First-principles data

Ba4Ga3Si [No. 25] was studied in r2SCAN meta-GGA, where its ρ equals 4.69 g/cm³, its energy relative to competing phases equals 35 meV/atom, its atomisation energy per atom equals 3.14 eV atom⁻¹ and its DOS at the Fermi level equals 0.40 per eV per atom.
Ti5Sn [No. 63] was studied in r2SCAN meta-GGA, where its magnetic moment per atom equals 0.01 μB/atom.
Si2(CN2)N2 [No. 41] was studied in r2SCAN meta-GGA, where its atomic volume equals 13.2 Å³/atom.
Within r2SCAN meta-GGA, the (010) facet of CrB-type ScSi is found to have a surface formation energy of 1.21 J/m2.
FeCo5Ga2 [P4/mmm] was studied in r2SCAN meta-GGA, where its largest atom-resolved magnetic moment equals 3.05 μ_B, its μ_0M_s equals 1.37 T, its absolute value of the spin polarization at EF equals 11 % and its energy by which FM order is favored over the best competing order equals 96 meV per magnetic atom.
The (010) facet of In2Te2Se [No. 9] was studied in r²SCAN+rVV10, where its VBM depth below vacuum equals 5.53 eV.
Within r2SCAN meta-GGA, the (100) facet of V8N [No. 136] is found to have a surface formation energy of 2.93 J/m2.
Within PBEsol+DMFT at 600 K with a fixed double counting, TaRu3 [No. 221] is found to have a magnetic-ion contribution to the states at the poorer edge of the DMFT gap (0 if there is no gap or a wide band sets it) of 0.00 %.
Within r2SCAN meta-GGA, Rb2Al2O(OH)6 [No. 41] is found to have an atomic volume of 11.9 Å³/atom.
Within HSE06, with r²SCAN's spin-orbit correction, Cu3PSe3S [Cm] is found to have a computed band-gap energy (Eg) in the PV cell of 1.46 eV.
Within r2SCAN meta-GGA, FeCo4Ni4 [P-3m1] is found to have a largest atom-resolved magnetic moment of 2.86 μ_B, a μ_0M_s of 1.55 T, an absolute value of the spin polarization at EF of 71 % and an energy by which FM order is favored over the best competing order of 17 meV per magnetic atom.
The (111) facet of antifluorite Na2O was studied in r2SCAN meta-GGA, where its surface formation energy equals 0.42 J/m2.
Within r²SCAN+U, Li5Ni2Fe5O12 [C2] is found to have a shear modulus μ of 88 GPa and a Young's modulus (Y) of 221 GPa.
Ca5Ni3 [No. 12] was studied in r2SCAN meta-GGA, where its magnetic moment per atom equals 0.00 μB/atom.
Li4RuH5 [No. 87] was studied in r2SCAN meta-GGA, where its incompressibility equals 52 GPa.
InAsTe3 [R3m] was studied in r²SCAN+rVV10, where its magnetic moment per atom equals 0.00 μB/atom.
Al4TiO8 [C2/m] was studied in r2SCAN meta-GGA, where its incompressibility equals 186 GPa.
Within HSE06 hybrid DFT, layered hexagonal MgMoN2 is found to have an atomic volume of 9.5 Å³/atom. Experiment gives it a volume of 9.68 Å³/atom (298 K, diffraction).
YAlTe3 [No. 40] was studied in HSE06 hybrid DFT, where its computed minimum direct band gap equals 1.65 eV.
The (20-21) surface of Ti2Mn3Si [P63/mmc] was studied in r2SCAN meta-GGA, where its surface formation energy equals 2.29 J/m2.
Within PBEsol+DMFT at 600 K with a fixed double counting, paramagnetic, V3Co3Ga2 [No. 224] is found to have a gap in the paramagnetic DMFT spectral function of 0.0 eV, a mass renormalisation factor within DMFT of 1.72, a coefficient of the T-linear electronic heat capacity per formula unit in DMFT of 46.9 mJ/(mol K²), a largest instantaneous local magnetic moment along one axis from DMFT of 1.93 μ_B and a largest screened local moment along one axis from paramagnetic DMFT of 0.39 μ_B.
tetragonal Ruddlesden-Popper Sr3Hf2O7 was studied in HSE06 hybrid DFT, where its computed minimum direct band gap equals 5.48 eV.
The (100) facet of MgB2O4 [No. 15] was studied in r2SCAN meta-GGA, where its surface formation energy equals 0.51 J/m2.
Mo6Fe7 μ phase was studied in r2SCAN meta-GGA, where its atomic volume equals 13.3 Å³/atom.
The (100) facet of LiSi2P3 [No. 36] was studied in r2SCAN meta-GGA, where its surface formation energy equals 0.70 J/m2.
CsLaTe2 [No. 166] (compare: mixture) was studied in LDA against the same mixture relaxed again, where its ΔE_LDA vs. competing-phase mixture equals -71 meV/atom.
CaAs2O6 [No. 162] was studied in r2SCAN meta-GGA, where its shear modulus μ equals 73 GPa and its Young's modulus (Y) equals 184 GPa.
Within r2SCAN meta-GGA, Ca2BN2Cl [Pnma] is found to have a shear modulus μ of 28 GPa and a Young's modulus (Y) of 73 GPa.
Within HSE06 hybrid DFT, AgAlCr4S8 [No. 216] is found to have a largest atom-resolved magnetic moment of 2.83 μ_B, a μ_0M_s of 0.00 T and an energy by which FM order is favored over the best competing order of -2 meV per magnetic atom.
L12 Ni3Ge [No. 221] was studied in r²SCAN, Reuss's bound at 300 K, where its Reuss bulk modulus KR at 300 K (r2SCAN) equals 203.2 GPa.
The (0001) facet of telluronevskite (Bi3TeSe2) was studied in r²SCAN+rVV10, where its surface formation energy equals 0.16 J/m2.
Within r2SCAN meta-GGA, the (210) surface of Mg4Te3Se [Pmn21] is found to have a surface formation energy of 0.38 J/m2.